DFT results

* phase II cesium nitrate: optB88-vdW enthalpy of formation -1.2 eV/atom; vs lab value: formation enthalpy = -118.11 kcal/mol, or -1.0244 eV/atom (298 K)
* Tl3PS4 in Pnma, on the r2SCAN+rVV10 structure: G0W0@HSE06 computed minimum vertical gap between the valence and conduction bands 3.24 eV; vs lab value: band gap = 2.0 eV (from S K emission and absorption edges, error 0.2 eV, X-ray emission and absorption)
* FeSi-type PdGa: r2SCAN-L enthalpy of formation -0.6 eV/atom; vs lab value: formation enthalpy = -143.2 kJ/mol (powder, direct synthesis calorimetry)
* A15 Zr3Au in Pm-3n: RPBE lattice constant a 5.564 Å; vs lab value: a = 5.482 Å (A15)
* calcium oxide: DFT-PBE Γ-point TO mode frequency 255 cm^-1; vs lab value: zone-centre TO phonon = 295 cm⁻¹
* Ba₄B₁₁O₂₀F in Cmc2₁, no. 36, at the r²SCAN equilibrium geometry: r2SCANh computed bandgap 6.4 eV
* Pb₃Bi(PO₄)₃ in Cc, no. 9: PBE0 enthalpy of formation -2.0 eV/atom
* tetragonal lanthanum oxychloride: DFT-PBE lattice constant a 4.132 Å, length of lattice vector c 6.994 Å; vs lab value: a = 4.11, c = 6.86 Å (PbFCl type)
* CeCoIn5 in P4/mmm: rVV10 spin moment at the Ce site 0.73 Bohr magnetons, spin moment at the Co site 0.13 Bohr magnetons
* NaCl-type sodium bromide, cell and ions relaxed in r2SCAN+rVV10: AFQMC (remark: in a supercell of 8 atoms, carried to the infinite crystal by the RPA) average volume per atom 26 A^3/atom; vs lab value: volume = 26.65 Å³/atom (305 K, diffraction)
* terbium tetraboride in P4/mbm, no. 127: r2SCAN+D4 isotropic shear modulus 157 GPa, aggregate Young's modulus 369 GPa, Poisson's ratio (polycrystalline average) 0.175, stiffness matrix element C11 474 GPa, stiffness matrix element C12 76.5 GPa, stiffness matrix element C13 34.7 GPa
* Ba₅In₄Te₄S₇ in Imm2, no. 44: DFT-r2SCAN enthalpy of formation -1.6 eV/atom
* gamma-copper(I) iodide: B3LYP enthalpy of formation -0.4 eV/atom; vs lab value: formation enthalpy = -68 kJ/mol (zincblende)
* Ta in Im-3m: rev-vdW-DF2 stiffness matrix element C33 276 GPa, stiffness matrix element C44 72.4 GPa, stiffness matrix element C66 72.4 GPa; vs lab value: C44 = 82.5 GPa (bcc, 298 K)
* half-Heusler HfPtSn: vdW-DF-cx average volume per atom 21 A^3/atom; vs lab value: volume = 20.94 Å³/atom (diffraction)
* stannite-type copper cadmium tin selenide: DFT-PBE average volume per atom 25 A^3/atom; vs lab value: volume = 24.26 Å³/atom (diffraction)
* Cu3Au-type PdAu₃: revTPSS lattice constant a 4.026 Å
* cuprostibite (dicopper antimonide): r2SCAN-L enthalpy of formation 0.1 eV/atom; vs lab value: formation enthalpy = -12 kJ/mol (thermochemical compilation)
* defect chalcopyrite HgIn₂Te₄, cell and ions relaxed in r2SCAN+rVV10: HISS computed bandgap 1.6 eV; vs lab value: band gap = 0.86 eV (defect chalcopyrite, 298 K, structure assignment uncertain)
* bowieite (rhodium(III) sulfide), at the r²SCAN equilibrium geometry: mTASK computed bandgap 0.6 eV; vs lab value: band gap = 0.8 eV (orthorhombic, thermal gap)
* BaFeSi4O10 in P4/ncc: rev-vdW-DF2 average volume per atom 14 A^3/atom; vs lab value: volume = 14.19 Å³/atom (diffraction)
* cubic silicon hexaboride: PBE+D3 (remark: D3 may have made this false) average volume per atom 10 A^3/atom; vs lab value: volume = 10.06 Å³/atom (diffraction)
* V₂GeC in P6₃/mmc, no. 194: MS2 enthalpy of formation -0.5 eV/atom
* Ca5(BO3)3F in Cm, on the r2SCAN structure: G0W0@r2SCAN computed minimum vertical gap between the valence and conduction bands 7.34 eV
* monoclinic neodymium dititanate in P2₁, no. 4: DFT-PBE optical dielectric constant 5.44
* LaNiO₂ in P4/mmm, no. 123: revTPSS enthalpy of formation -2.2 eV/atom
* δ′-LiAl₃ in Pm3̄m, no. 221: r2SCAN+rVV10 stiffness matrix element C33 148 GPa, stiffness matrix element C44 46.1 GPa, stiffness matrix element C66 46.1 GPa
* Cs₂TlAgBr₆ in Fm3̄m, no. 225: vdW-DF-cx lattice constant a 11.057 Å; vs lab value: a = 11.08 Å
* Mg7Si4O14(OH)2 in C2: DFT (LDA) average volume per atom 9 A^3/atom; vs lab value: Mg7Si4O14(OH)2 (Pmma): volume = 9.28 Å³/atom (diffraction)
* Ru₃Sn₇ in Im3̄m, no. 229: DFT-r2SCAN lattice constant a 9.405 Å; vs lab value: a = 9.351 Å (Ir3Sn7 type (D8f))
* LuCo₃B₂ in P6/mmm, no. 191: DFT-r2SCAN energy required to separate the solid into free neutral atoms 5.59 eV/atom
* B2 RuAl in Pm-3m: B3LYP K0 206 GPa; vs lab value: bulk modulus = 208 GPa